Simulation summary

WC run on Cs4SSe (space group P4/mmm) finished: calculated Eg^dir = 1.937 eV
B3LYP run on Pb5SnTe6 (space group C2/m) finished: calculated Eg^dir = 1.439 eV
DD-RSH-CAM run on CdTiTeO6 (space group P312) finished: calculated Eg^dir = 5.710 eV
hybrid DFT (HSE06) run on CdZnTe2 (space group P-4m2) finished: calculated Eg^dir = 1.746 eV
DFT (r2SCAN) run on Cu2CdSiS2Se2 (space group Fmm2), at 0.5 GPa finished: calculated Eg^dir = 1.125 eV
HSE06+D3 run on MgGeO3 (space group P21/m), +1.2% isotropic strain within the (001) plane finished: calculated Eg^dir = 5.270 eV, strain energy = 2.642 meV per atom, direction-averaged in-plane stress σip (positive for tension) = 3.068 GPa; vs experiment: unstrained MgGeO3 (Pbca): optical gap = 5.68 eV (polycrystal, 295 K, diffuse reflectance)
DFT-LDA run on Mg3CdO2S2 (space group C2), at the lattice parameters of Mg3ZnO2S2 finished: calculated Eg^dir = 1.945 eV
DFT (PBEsol) run on CuZn2GaTe4 (space group I-42m), +1.6% biaxial strain in the (100) plane, other dimensions held finished: calculated Eg^dir = 0.544 eV
M08-SO run on 1T-HfSe2 (space group P-3m1), +0.75% biaxial strain in the (0001) plane finished: calculated Eg^dir = 4.476 eV; vs experiment: unstrained HfSe2 (1T, P-3m1): smallest direct gap = 2.02 eV (reflectivity)
vdW-DF-C09 run on NaYSeTe (space group I212121), -0.8% isotropic strain within the (001) plane finished: calculated Eg^dir = 2.428 eV
hybrid DFT (HSE06) run on GaAl4P5 (space group R3m) finished: calculated Eg^dir = 3.080 eV
r²SCAN+SOC run on InAl3P2Sb2 (space group Cm), +2% biaxial strain in the (001) plane, other dimensions held finished: calculated Eg^dir = 1.281 eV
hybrid DFT (HSE06) run on Na2ClBr (space group R-3m) finished: calculated Eg^dir = 5.470 eV
SCAN0 run on CaMg2Bi2 (space group P-3m1), (0001) plane strained biaxially by +1.5%, remaining dimensions unchanged finished: calculated Eg^dir = 1.503 eV
hybrid DFT (HSE06) run on LiNbO3-type ZnTiO3, uniaxial strain ε = -1.5% along [0001] finished: calculated Eg^dir = 4.644 eV; vs experiment: unstrained ZnTiO3 (R-3): band gap = 3.06 eV
DFT (r2SCAN) run on NbIrPb (space group F-43m) finished: calculated Eg^dir = 1.463 eV